Computed values

Crystal	Symmetry	System	Theory	Remark	Theoretical band gap [eV]	expt.
GeSSe	P3m1, #156	ultrathin sheet, 4L	TPSS	doubtful: so small a gap may close between the k-points	0.02	-
(3 1 1)-oriented SrB$_{6}$ surface	Pm$\bar{3}$m, #221	3.8 Å thick film	r2SCAN	-	0.00	bulk SrB6 (cubic hexaboride, Pm-3m): band gap = 1.15 eV (single crystal, ARPES)
rhombohedral Sb2Te3	R-3m	sheet, 2 layers	r2SCAN	-	0.62	bulk Sb2Te3 (rhombohedral, R-3m): band gap = 0.3 eV
(0 0 1)-oriented NbS$_{2}$ surface	P4$_{2}$/mnm, #136	6.6 Å thick film	PBEsol	-	0.00	bulk NbS2 (phase not stated): band gap = 0 eV (a metal, no gap)
NiZnSn$_{2}$	-	thin film exposing the (10$\bar{1}$0) face, film thickness ~7 Å	PBEsol	-	0.00	-
PdSn	-	thin film exposing the (100) face, thickness ≈ 9 Å, Ge substituted for the outermost Sn	PBE	-	0.00	-
(1 0 0)-oriented Ti$_{6}$CN$_{5}$ surface	C2/m, #12	4.5 Å thick film	PBEsol	-	0.00	-
Pt$_{3}$Se$_{4}$S$_{2}$	-	ultrathin sheet	PW91	-	1.46	-
ε-GaSe	-	-	HSE06@PBE	-	1.49	band gap = 2.03 eV (300 K, quoted from Bube 1960)
In2GaSe3	Cm	sheet, 2 layers	HSE06@PBE	-	1.74	-
Nb$_{3}$Se$_{2}$S$_{4}$	P1, #1	ultrathin sheet, 1L	PBE	-	0.00	-
InAl$_{3}$AsPSb$_{2}$	Pmm2, #25	-	HSE06	-	1.14	-
SnSi$_{7}$	R3, #146	-	PBEsol	-	0.00	-
InGaAl2N4	Cm	-	HSE06@PBE	-	2.93	-
HfTa2C3	P-3m1	(10-10) surface, 5.5 Å film	PBE	-	0.00	-
AlGa$_{3}$F$_{12}$	Im$\bar{3}$m, #229	-	PBE	-	4.59	-
Ge$_{2}$Sc$_{2}$SeTe$_{4}$	Cm, #8	-	PBE	-	0.87	-
zinc-blende GaP	F-43m	(110) surface, 11.5 Å film	PBEsol	-	1.00	bulk GaP (F-43m): band gap = 2.24 eV (300 K)
GaS	-	ultrathin sheet	revPBE+D3(BJ)	-	2.41	-
InSe	Pnnm, #58	-	PBE0@PBE	-	2.08	InSe (layered): band gap = 1.29 eV (indirect)
LaNdB$_{8}$C$_{4}$	I4/mmm, #139	-	LDA	not the ground state	0.00	-
3R-MoSe2	R3m	sheet, 2 layers	PBE+D3(BJ)	-	1.09	MoSe2 (R3m): optical gap = 1.54 eV (nanostructure, 1 layer, photoluminescence)
Mg$_{2}$Zn$_{3}$Te$_{5}$	Imm2, #44	-	PBE+D3(BJ)	-	1.49	-
In$_{3}$GaSeS$_{3}$	-	ultrathin sheet	LDA	-	1.94	-